compound & space group & system & functional & remark & result & observed \\
\hline
Mo$_6$InAs & Pm$\bar{3}$, #200 & - & PBE & - & lattice constant a 5.040 Å & - \\
zinc blende gallium nitride & F$\bar{4}$3m, #216 & neutral hydrogen interstitial (H$_{i}$), in the gallium-rich limit, using a cell of 32 atoms & PBE & - & formation energy 2.8 eV & - \\
FeCoNi & P3m1, #156 & (11$\bar{2}$0)-oriented surface, 8.0 Å thick film & PBE & - & density of states within about 0.2 eV of the Fermi level 0.939 states/eV per atom; spin polarisation near the Fermi level -66.31 %; largest spin moment on one atom 2.825 μB & - \\
Ca$_2$HfSnO$_6$ & I4/m, #87 & - & MACE-MPA-0 (machine-learned potential) & - & volume 13 Å³/atom & - \\
ordered Hf$_{0.5}$Zr$_{0.5}$S$_3$ & Pm, #6 & - & PBE+D3(BJ) & - & formation energy -1.4 eV/atom & - \\
ordered Sn$_{0.5}$Ge$_{0.5}$Sb$_2$S$_4$ & Cm, #8 & - & rev-vdW-DF2 & - & mean distance from S to its 3 nearest neighbours 2.707 Å & - \\
iridium ditelluride & C2/m, #12 & - & r2SCAN & - & lattice constant a 20.06 Å; lattice constant b 4.029 Å; lattice constant c 5.404 Å; density 10.21 g/cm³; mean distance to the nearest neighbour 2.641 Å; β of the conventional cell 90.37 ° & a = 19.945, b = 3.996, c = 5.313 Å (powder XRD, on the paper's own axes); IrTe2 (P-3m1): density = 10.3 g/cm³ (X-ray density) \\
AlBSb2 & R3m & (11-20) surface, 8.0 Å film & WC & - & electron affinity 4.3 eV & - \\
Cs2TiCl6 & Fm-3m & - & PBE & doubtful: it includes the strain energy of another functional's geometry & formation energy -1.9 eV/atom & formation enthalpy = -1797 kJ/mol \\
clinopyroxene MgGeO3 & C2/c & (001) surface, 5.1 Å film & HSE06@PBE & - & computed band gap 4.6 eV & bulk MgGeO3 (Pbca): optical gap = 5.68 eV (polycrystal, 295 K, diffuse reflectance) \\
PdNiGe2 & Pmc21 & (010) surface, 18.0 Å film & PBE & - & work function 4.1 eV & - \\
hafnium oxide & Pca2$_1$, #29 & (100)-oriented surface, 10.5 Å thick film & rev-vdW-DF2 & doubtful: it includes the strain energy of another functional's geometry & surface energy 1.7 J/m2 & - \\
ScBiO$_2$S & Cmcm, #63 & - & HSEsol & doubtful: it includes the strain energy of another functional's geometry & energy of mixing from Bi2O2S and Sc2O2S in the I4/mmm structure 45.05 meV/atom & - \\
ordered PdSi$_{0.5}$Ge$_{0.5}$ & P2$_1$, #4 & (001)-oriented surface, 5.4 Å thick film & r2SCAN & doubtful: it includes the strain energy of another functional's geometry & surface energy 0.8 J/m2 & - \\
RuCoNi & P2$_1$/m, #11 & (010)-oriented surface, 5.1 Å thick film & PBEsol & - & net magnetic moment 0.7 μB/atom & - \\
Si2GeO6 & C222 & - & HSE06@PBE & - & computed band gap 6.6 eV & - \\
IrPd & R-3m & (10-11) surface, 4.8 Å film & PBE & - & density of states within about 0.2 eV of the Fermi level 1.471 states/eV per atom & - \\
NbW2CN2 & P-6m2 & As substituting for N, 1 in 8 & PBEsol & - & density of states within about 0.4 eV of the Fermi level 0.276 states/eV per atom & - \\
ordered Ta$_{0.5}$Nb$_{0.5}$S$_2$ & - & sheet & LDA & - & work function 6.3 eV & - \\
In3P2Sb & Pm & - & PET-OMat-S (machine-learned potential) & - & formation energy -0.2 eV/atom & - \\
LiC & Immm & (100) surface, 10.9 Å film & PBE & - & ionization energy 6.0 eV & - \\
W2MoS3Se3 & Cm & - & PBE+D3(BJ) & doubtful & mean electron effective mass 0.55 m_e & - \\
ordered Ba$_{0.5}$Sr$_{0.5}$Zr$_{0.5}$Ti$_{0.5}$O$_3$ & Pmmm, #47 & - & PBEsol & - & formation energy -3.3 eV/atom & - \\
In$_6$P$_4$SbAs & C222, #21 & neutral indium monovacancy (V$_{In}$) (next to 4 P), 24-atom cell, chemical potentials of the pure elements & LAK & doubtful: it includes the strain energy of another functional's geometry & formation energy 4.6 eV & - \\